DFT results

Compound  Symmetry  Case  Method  Remark  Highest Γ-point phonon frequency [cm^-1]  experiment
AlBAs<sub>2</sub>  P-4m2  biaxially strained by -3% in the (100) plane  DFT (r2SCAN)  without LO-TO splitting  655  -
Td-WSe<sub>2</sub>  -  -  r2SCAN+D3(BJ)  without LO-TO splitting  302  WSe2 (P63/mmc): highest zone-centre phonon 310 cm⁻¹ (resonant Raman scattering)